compound & symmetry & case & expt. & functional & remark & result \\
\hline
NbRu3O8 & C2/m & +1% biaxial strain in the (001) plane & - & SevenNet-l3i5 (machine-learned potential) & - & volume per atom 11.2 Å^3/atom \\
Mg4ZnS4Se & R3m & - & - & r2SCAN & - & ρ$_{calc}$ 2.713 g/cc; mean nearest-neighbour (NN) spacing 2.426 Å; lattice constant a 4.002 Å; unit-cell edge length c 48.95 Å; mean Mg-site bond distance (CN = 4) 2.455 Å \\
α-Ga$_2$O$_3$ & - & +4.5% shear strain between [11-20] and [1-100] & Ga2O3 (R-3c): refractive index = 2.01 (film, 269 nm, at 633 nm, spectroscopic ellipsometry) & HSE06+BSE & - & R(589 nm) 12.56 %; refractive index at a wavelength of 589 nm 2.098 \\
orthorhombic NbFeIrNi & Pmmm, #47 & spins up-up-down & - & LDA & - & calculated energy band gap 0.00 eV \\
orthorhombic Ti$_2$CrSi$_6$ & C222, #21 & on the lattice of V2CrSi6 & - & r2SCAN & - & mean nearest-neighbour (NN) spacing 2.442 Å; mean Ti-site bond distance (CN = 10) 2.552 Å \\
trigonal InMnGaCl$_6$ & P312, #149 & spins alternating (10-10) planes & - & r2SCAN & doubtful: it includes the strain energy of another functional's geometry & energy difference ΔE with respect to the ferromagnetically initialised state 0.01 meV per Mn atom \\
trigonal BaMoAsO$_6$ & P312, #149 & - & - & r2SCAN & - & volume per atom 14.5 Å^3/atom \\
tetragonal SrZn$_3$Ga & I4mm, #107 & -0.75% biaxial strain in the (110) plane & - & v2-sregTM & - & electronic density of states near the Fermi level (within about 0.2 eV) 0.445 states/eV per atom \\
CdBe2S2Se & R3m & - & - & PBEsol & doubtful & static relative permittivity 9.4 \\
Ge2Si7C & Imm2 & +3% shear strain between [010] and [100] & - & vdW-DF2 & - & E$_{strain}$ 2.866 meV/atom; shearing stress 1.537 GPa \\
orthorhombic ZrNAt & Pmmn, #59 & - & - & r2SCAN+SOC & - & calculated E$_g$ (direct) 0.604 eV \\
monoclinic CrTa$_4$NbGe$_6$ & P2/m, #10 & - & - & MS1 & - & electronic density of states near the Fermi level (within about 0.4 eV) 0.575 states/eV per atom; degree of spin polarisation around E$_F$ 3.42 %; maximum atom-resolved spin moment 3.059 μ_B \\
monoclinic Zr$_2$Nb$_2$Ge$_3$ & C2/m, #12 & - & - & HSE06 & - & electronic density of states near the Fermi level (within about 0.2 eV) 0.336 states/eV per atom \\
monoclinic AgCuCd$_4$ & C2/m, #12 & - & - & PBEsol & without LO-TO splitting & ω$_{max}$(Γ) 171 cm-1 \\
tetragonal ZrTaNi$_2$Si$_4$ & P4mm, #99 & - & - & PBEsol+SOC & - & magnetization M 0.05 Bohr magnetons per atom \\
orthorhombic BaCeAuTe$_3$ & Cmcm, #63 & - & - & TASK & - & electronic density of states near the Fermi level (within about 0.4 eV) 0.523 states/eV per atom; degree of spin polarisation around E$_F$ 99.85 %; maximum atom-resolved spin moment 1.033 μ_B \\
triclinic ordered In$_{0.25}$Ga$_{0.75}$Sb$_{0.25}$As$_{0.75}$ & P1, #1 & - & - & r2SCAN & doubtful: the gap is so narrow that the bands may be inverted & directional harmonic mean hole mass ⟨1/m$_h$*⟩⁻¹ 0.064 m0 \\
cubic Pb$_2$AlNbO$_6$ & Fm$\bar{3}$m, #225 & on the lattice of Ba2AlNbO6 & - & SevenNet-l3i5 (machine-learned potential) & - & G$_{VRH}$ 65.13 GPa; isotropic Young's modulus in the Voigt–Reuss–Hill (VRH) scheme 168.9 GPa; C$_{11}$ 198.7 GPa; C$_{12}$ 107.9 GPa; C$_{44}$ 83.00 GPa; Poisson's ratio ν$_H$ in the Hill approximation 0.296 \\
Eu2HgSeTe2 & I4/mmm & - & - & SevenNet-l3i5 (machine-learned potential) & - & volume per atom 33.0 Å^3/atom \\
NaPuCO₅ & P6₃/mmc & under biaxial strain of +2.4% in the (112̄0) plane & - & PBE0 & - & calculated energy band gap 5.20 eV \\
tetragonal PuRh$_2$Si$_2$ & I4/mmm, #139 & +3% biaxial strain in the (100) plane, other dimensions held & - & PBEsol+SOC & not the ground state & magnetization M 0.98 Bohr magnetons per atom \\
ordered HfSe$_{0.75}$Te$_{1.25}$ & - & two-dimensional crystal & - & LDA & - & electronic density of states near the Fermi level (within about 0.2 eV) 0.219 states/eV per atom \\
tetragonal Ag$_2$MgCl$_2$I$_2$ & I4/mmm, #139 & at 1.5 GPa & - & HSE06+BSE & - & binding energy of the lowest Q = 0 exciton 0.390 eV; 589 nm refractive index with excitonic contributions included 2.405 \\
tetragonal Cr$_7$Si & I4/mmm, #139 & - & - & MACE-MPA-0 (machine-learned potential) & without LO-TO splitting & ω$_{max}$(Γ) 355 cm-1 \\